Computed values

According to r2SCAN meta-GGA, CaC2-II (C2/c) has a min. NN distance for Ca of 2.571 angstrom.

According to DFT-LDA, platinum monosilicide (F-43m) (external pressure of 12 GPa) has a cell volume per atom of 18 Å3/atom. In experiments on PtSi (Pnma) at ambient pressure, the volume is 14.79 Å³/atom (diffraction).

At the DFT (PBEsol) level, InAlAsSb (R3m) shows a cell volume per atom of 28 Å3/atom.

At the DFT (PBEsol) level, TlLi<sub>2</sub>CuO<sub>2</sub> (I4mm) shows an E<sub>form</sub> of -1.2 eV/atom.

At the DFT-LDA level, Si<sub>3</sub>C<sub>2</sub>Ge (P3m1) (external pressure of 3 GPa) shows a DOS near E<sub>F</sub> (about ±0.4 eV) of 0.205 states/eV per atom.

According to HSE06 hybrid DFT, Pb2ZrTiO6 (P4/mmm) has a calculated minimum direct energy gap of 2.889 eV.

According to r²SCAN+D3(BJ), Sc2NbSbO8 (Cm) has an average electronic part of the relative permittivity of 3.993 and a mean long-wavelength refractive index of 1.998.

At the rev-vdW-DF2 level, PbSi<sub>2</sub>C<sub>2</sub>Sn (P3m1) shows a cell volume per atom of 17 Å3/atom.

At the DFT (PBEsol) level, Mn<sub>2</sub>OS (P-4m2) shows a magnetization M of 0.0 μB per atom.

According to DFT (PBEsol), a sheet of MoSeTe (+2% biaxial strain in its plane) (remark: doubtful) has a conduction band minimum below the vacuum level of 4.4 eV.

At the DFT-LDA level, HfWO<sub>5</sub> (Pmn2<sub>1</sub>) (external pressure of 2.5 GPa) shows a calculated E<sub>g</sub> of 0.6 eV.

At the vdW-DF-cx level, BePbSTe (R3m) (+2.4% [11-20] uniaxial strain, lateral dimensions fixed) (remark: doubtful) shows a DOS near E<sub>F</sub> (about ±0.2 eV) of 0.273 states/eV per atom.

At the DFT (PBEsol) level, a two-dimensional (2D) nanosheet of molybdenum(IV) selenide (uniaxially strained in-plane by -2.4%, normal to a shortest lattice vector) shows an E<sub>strain</sub> of 6.893 meV per atom and a uniaxial stress (tension positive) of -2.918 N/m.

At the DFT (PBE) level, Sc<sub>2</sub>InC MAX phase (remark: doubtful: it includes the strain energy of another functional's geometry) shows an E<sub>form</sub> of -0.6 eV/atom.

At the DFT (PBEsol) level, cubic perovskite potassium niobium oxide ((001) biaxial strain, ε = +1.5%) shows a crystal density of 4.605 g/cc, an average nearest-neighbor distance of 2.169 angstrom, a shortest K–neighbor distance in the first coordination shell of 2.832 angstrom, a maximum first-shell K–neighbour separation r<sub>max</sub> of 2.861 angstrom and a (001) out-of-plane strain of -0.531 %. Experiment gives unstrained KNbO3 (cubic perovskite, Pm-3m) a density of 4.634 g/cm³ (calculated from crystal structure).

According to r2SCAN meta-GGA, InBe<sub>4</sub>Au<sub>3</sub> (R3) has a crystal density of 11.34 g/cc, an average nearest-neighbor distance of 2.429 angstrom, a cell parameter a of 6.646 angstrom, a unit-cell parameter c of 8.516 angstrom and an average distance from the In site to its 13 nearest neighbors of 2.772 angstrom.

At the r2SCAN meta-GGA level, KNbSe<sub>3</sub> (R3m) (remark: doubtful) shows a m<sub>e</sub>* of 0.42 mₑ.

According to DFT (PBEsol), HfPtSi (F-43m) has a softest optical mode frequency at q = 0 (negative if unstable) of 183.8 1/cm.

At the DFT (PBEsol) level, titania (P3<sub>2</sub>21) (+1.5% biaxial (0001) strain at constant perpendicular cell length) (remark: doubtful) shows a m<sub>e</sub>* of 1.14 mₑ. In experiments on unstrained TiO2 (anatase, I41/amd), the electron mass is 1 m_e (approximate).

According to BLYP, magnesia (P4<sub>2</sub>/mnm) (in the unit cell of ZnO) (remark: without LO-TO splitting) has an ω<sub>max</sub>(Γ) of 605 1/cm. In experiments on unstrained MgO (rocksalt, Fm-3m), the highest zone-centre phonon is 396 cm⁻¹ (single crystal, 300 K, infrared spectroscopic ellipsometry).

According to rev-vdW-DF2, 2H-niobium disulphide has a cell volume per atom of 20 Å3/atom.

At the r2SCAN meta-GGA level, MgCdNiF<sub>6</sub> (P-31c) shows a magnetization M of 0.2 μB per atom.

At the SevenNet-0 (machine-learned potential) level, HfTaNbN<sub>3</sub> (Imm2) (remark: without LO-TO splitting) shows an ω<sub>max</sub>(Γ) of 463 1/cm.

At the r2SCAN meta-GGA level, YAlN<sub>2</sub> (P4/mmm) shows an elastic stiffness coefficient c<sub>33</sub> of 363.7 GPa, an elastic stiffness coefficient c<sub>44</sub> of 159.3 GPa, a VRH Poisson's ratio of 0.197, a polycrystalline longitudinal elastic wave velocity v<sub>l</sub> of 8.763 km s⁻¹, a shear sound speed (polycrystalline) of 5.380 km s⁻¹ and a Debye temperature from elastic constants of 770.4 K.

At the DFT-LDA level, beta-TaNO (P21/c) (-0.8% biaxial strain in the (010) plane) shows a cell parameter a of 4.890 angstrom, a b-axis lattice constant of 5.032 angstrom, a unit-cell parameter c of 5.109 angstrom, a crystal density of 11.31 g/cc, an average nearest-neighbor distance of 2.014 angstrom and a shortest N–neighbor distance in the first coordination shell of 2.036 angstrom. In the lab, TaNO (baddeleyite (monoclinic), P21/c) shows a = 4.967, b = 5.035, c = 5.183 Å (300 K, powder XRD, on the paper's own axes).

At the GFN1-xTB (tight binding) level, hcp Ru (P63/mmc) (+2.25% biaxial strain in the (0001) plane, other dimensions held) (remark: without LO-TO splitting) shows an ω<sub>max</sub>(Γ) of 178 1/cm.

At the AM05 level, Sc<sub>3</sub>Ga<sub>2</sub>AlN<sub>6</sub> (Cm) ((100) biaxial strain, ε = +0.8%) shows a m<sub>e</sub>* of 0.32 mₑ.

At the PET-OMAD-S (machine-learned potential) level, AlBSb<sub>2</sub> (Amm2) (remark: doubtful: it includes the strain energy of another functional's geometry) shows an E<sub>form</sub> of 0.6 eV/atom.

At the MACE-MPA-0 (machine-learned potential) level, CaZn<sub>6</sub>O<sub>7</sub> (Imm2) shows an E<sub>form</sub> of -1.7 eV/atom.

At the revTPSS level, ScNiO<sub>3</sub> (R3) (remark: doubtful: it includes the strain energy of another functional's geometry) shows an E<sub>form</sub> of -2.0 eV/atom.

At the MACE-MPA-0 (machine-learned potential) level, ZrSi<sub>3</sub>C<sub>4</sub> (P3m1) (remark: without LO-TO splitting) shows an ω<sub>max</sub>(Γ) of 779 1/cm.

At the DFT (PBEsol) level, PbCdS<sub>2</sub>O<sub>6</sub> (Pm) ((001) biaxial strain, ε = +1.5%) shows a cell volume per atom of 14 Å3/atom.